r2SCAN predicts that Sn₂MgSrSe₄ (Imma) (ordering with Imma symmetry, 62% of pairs unlike) has an average volume per atom of 26.8 A^3/atom. PBEsol predicts that HgNaTe (C2/m) has an average volume per atom of 31.5 A^3/atom. SevenNet-l3i5 (machine-learned potential) gives Ni₇Pt (P6̄m2) (+2.4% (0001) biaxial strain) an average volume per atom of 11.8 A^3/atom. PBEsol gives Al₂InSc₄N₇ (R3̄m) an average volume per atom of 10.6 A^3/atom. PBEsol predicts that Co₇Nb₆ μ phase (at 5 GPa) has an average volume per atom of 12.9 A^3/atom. r2SCAN gives MgGaAlSe2TeS (P1) (P1 order with 67% unlike pairs) an average volume per atom of 26.4 A^3/atom. r2SCAN predicts that FeCoNi14 (Amm2) has an average volume per atom of 10.6 A^3/atom. PBEsol predicts that Cr3AlN2 (P63/mmc) has an average volume per atom of 9.9 A^3/atom. PET-OMAD-S (machine-learned potential) predicts that Au₄Pd₅ (C2/m) has an average volume per atom of 15.6 A^3/atom. r2SCAN gives Sn₃Ga₂Cd₂ (P1) an average volume per atom of 24.2 A^3/atom. rVV10 predicts that C18H19F2FeN6O3S2 (Cc) (remark: doubtful) has an average volume per atom of 10.2 A^3/atom. BEEF-vdW gives TaMoRu2Ni2Si6 (Cm) (+2% uniaxial strain along [001]) an average volume per atom of 15.2 A^3/atom. r2SCAN predicts that Cu2ZnSnS4 (Pmn21) (+2.4% biaxial strain in the (010) plane) has an average volume per atom of 20.4 A^3/atom. Measurements on unstrained Cu2ZnSnS4 (I-4) find a volume of 20.02 Å³/atom (293 K, diffraction). rev-vdW-DF2 gives Sn₂NbSSe₅ (P3m1) (at 3 GPa) an average volume per atom of 22.5 A^3/atom. r2SCAN predicts that AlRh₂W (P4/mmm) (+1% (100) biaxial strain) has an average volume per atom of 14.1 A^3/atom. SevenNet-0 (machine-learned potential) gives Sn₃Fe₃V₂ (Pmmm) an average volume per atom of 15.3 A^3/atom.